Q: What does r2SCAN give for orthorhombic LiSr₂ScSi₂ (Pmc2₁, orthorhombic)?
A: The formation enthalpy is -0.5 eV/atom.

Task: estimate the r2SCAN result for PdIn (Pm-3m).
Answer: formation enthalpy -0.6 eV/atom
Experiment gives it a formation enthalpy of -122.8 kJ/mol, or -0.6364 eV/atom (powder, 320 K, liquid-tin solution calorimetry).

Task: estimate the PBE result for orthorhombic CaAu₂In (Cmcm, orthorhombic) (NSP calculation).
Answer: formation enthalpy -0.6 eV/atom

Task: estimate the PBE result for Nb4N3 (Pm-3m).
Answer: formation enthalpy -1.0 eV/atom

Q: What does PBE give for orthorhombic Cd₂AuI₇ (I2₁2₁2₁, orthorhombic)?
A: The formation enthalpy is -0.4 eV/atom.

Q: What does r2SCAN give for rhombohedral La₂Al₂Si₃ (R-3m, rhombohedral)?
A: The formation enthalpy is -0.5 eV/atom.

Q: What does r²SCAN+D4 give for monoclinic (C₄H₄N₂)(I₂) (C2/m, monoclinic)?
A: The formation enthalpy is 0.1 eV/atom.

Q: What does r2SCAN give for rock-salt HoTe (Fm-3m)?
A: The formation enthalpy is -1.5 eV/atom.

Task: estimate the r2SCAN result for monoclinic K₈LaMn (C2/m, monoclinic).
Answer: formation enthalpy 0.1 eV/atom

Task: estimate the r2SCAN result for rhombohedral GdTaNb₃C₅ (R3m, rhombohedral).
Answer: formation enthalpy -0.6 eV/atom

Q: What does r²SCAN+U give for triclinic Na₂UF₆ (P-1, triclinic)?
A: The formation enthalpy is -3.6 eV/atom.

Task: estimate the r²SCAN+rVV10 result for rhombohedral KInBr₂ (R-3m, rhombohedral).
Answer: formation enthalpy -1.3 eV/atom

Task: estimate the vdW-DF3-opt2 result for LiGaS2 (P-4m2).
Answer: formation enthalpy -1.1 eV/atom

Q: What does r2SCAN give for K5IO6 (Cm)?
A: The formation enthalpy is -1.4 eV/atom.

Q: What does r2SCAN give for tetragonal BaCu₂O₃ (I4₁/amd, tetragonal)?
A: The formation enthalpy is -1.5 eV/atom.

Task: estimate the r2SCAN result for BaIr4B4 (P42/n).
Answer: formation enthalpy -0.4 eV/atom

Task: estimate the r2SCAN result for hexagonal Nd₃Tm₃AuBi₂ (P-62m, hexagonal).
Answer: formation enthalpy -0.8 eV/atom

Task: estimate the r2SCAN result for rhombohedral Au₃In (R-3m, rhombohedral).
Answer: formation enthalpy -0.1 eV/atom

Q: What does r2SCAN give for tetragonal CeFeGe₃ (I4mm, tetragonal)?
A: The formation enthalpy is -0.4 eV/atom.

Q: What does PBE give for KClO4 (F-43m)?
A: The formation enthalpy is -0.6 eV/atom.
Measurements on KClO4 (orthorhombic, Pnma) find a formation enthalpy of -433 kJ/mol.

Q: What does r2SCAN give for tetragonal HfTiMoN (P4/nmm, tetragonal)?
A: The formation enthalpy is -1.1 eV/atom.

Q: What does PBE give for tetragonal Y₃Co₄B₄N₃ (I4/mmm, tetragonal)?
A: The formation enthalpy is -1.0 eV/atom.

Q: What does r²SCAN0 give for rhombohedral LiPF₆ (R-3, rhombohedral)?
A: The formation enthalpy is -3.1 eV/atom.
When it is measured, the formation enthalpy is -2296 kJ/mol (298.15 K).

Task: estimate the r²SCAN+U result for monoclinic Mg₄MnO₅ (C2/m, monoclinic).
Answer: formation enthalpy -2.8 eV/atom

Q: What does r²SCAN+U+rVV10 give for VIBr2 (P-1)?
A: The formation enthalpy is -0.9 eV/atom.

Q: What does r2SCAN give for CoBeB (P-62m) (no spin)?
A: The formation enthalpy is -0.2 eV/atom.

Task: estimate the r2SCAN result for orthorhombic Y₂Rh₃B₂ (Cmcm, orthorhombic) (NSP calculation).
Answer: formation enthalpy -0.8 eV/atom

Task: estimate the r²SCAN+rVV10 result for K2NaAlF6 (Fm-3m).
Answer: formation enthalpy -3.5 eV/atom

Task: estimate the PBE result for orthorhombic EuIrGe (Pnma, orthorhombic).
Answer: formation enthalpy -0.7 eV/atom

Task: estimate the r²SCAN+rVV10 result for orthorhombic NaSbS₂ (Fdd2, orthorhombic).
Answer: formation enthalpy -0.8 eV/atom

Task: estimate the r2SCAN result for orthorhombic MnNiP (Pnma, orthorhombic).
Answer: formation enthalpy -0.6 eV/atom

Task: estimate the HSE06 result for Rb2TlScF6 (F-43m).
Answer: formation enthalpy -3.2 eV/atom